ZB indium phosphide, -1.5% biaxial strain in the (001) plane / RPBE / average volume per atom: 26.8 Å3/atom; vs experiment: unstrained InP (F-43m): volume 25.03 Å³/atom (diffraction)
ordered Mo0.5W0.5S2 (P-6m2), +1.6% biaxial strain in the (0001) plane / GFN1-xTB (tight binding) (remark: doubtful: it relaxed to a cell whose proportions differ from the given one's by over 8%) / average volume per atom: 17.8 Å3/atom
K2NaInAs2 (Ibam) / PBE / average volume per atom: 30.3 Å3/atom; vs experiment: volume 29.26 Å³/atom (diffraction)
K2SnWO6 (Fm-3m) / PET-OMat-S (machine-learned potential) / average volume per atom: 13.2 Å3/atom
Ti (titanium) (Fm-3m) / PBEsol / average volume per atom: 16.6 Å3/atom; vs experiment: Ti (P63/mmc): volume 17.66 Å³/atom (diffraction)
MoSi2-type TaNi2, +1.5% biaxial strain in the (100) plane / EAM (force field) / average volume per atom: 12.7 Å3/atom; vs experiment: unstrained TaNi2 (I4/mmm): volume 13.11 Å³/atom (diffraction)
ordered In0.5Ga0.5N (P3m1), -1.5% uniaxial strain along [11-20] / MACE-MPA-0 (machine-learned potential) / average volume per atom: 13.7 Å3/atom
In2Si2O7 (indium disilicate) (C2/m), +2.4% uniaxial strain along [100] / PBE+D3 / average volume per atom: 12.4 Å3/atom; vs experiment: unstrained In2Si2O7 (C2/m): volume 11.89 Å³/atom (300 K, diffraction)
Mg2ZnO3 (P-3m1), -1% biaxial strain in the (0001) plane / PET-OMAD-S (machine-learned potential) / average volume per atom: 11.0 Å3/atom
ordered Zr0.25Ti0.75Si (P2_1/m) / PBEsol / average volume per atom: 15.3 Å3/atom
OsPb (P2_13) / PBE / average volume per atom: 19.9 Å3/atom
ordered Mg0.375Zn0.625Te (Pmm2), Pmm2 order with 25% unlike pairs / r2SCAN / average volume per atom: 30.4 Å3/atom
wurtzite indium antimonide / PBE+D3(BJ) / average volume per atom: 35.4 Å3/atom; vs experiment: InSb (F-43m): volume 33.98 Å³/atom (diffraction)
TiCl4 (titanium tetrachloride) (P2/c) / MACE-MPA-0+D3(BJ) (machine-learned potential) / average volume per atom: 26.1 Å3/atom; vs experiment: TiCl4 (P21/c): volume 29.62 Å³/atom (150 K, diffraction)
LiHg2 (P6/mmm) / rVV10 / average volume per atom: 22.6 Å3/atom
AgAl (Cmmm) / PET-MAD-S 1.6 (machine-learned potential) / average volume per atom: 16.8 Å3/atom; vs experiment: AgAl (R-3m): volume 17.18 Å³/atom (diffraction)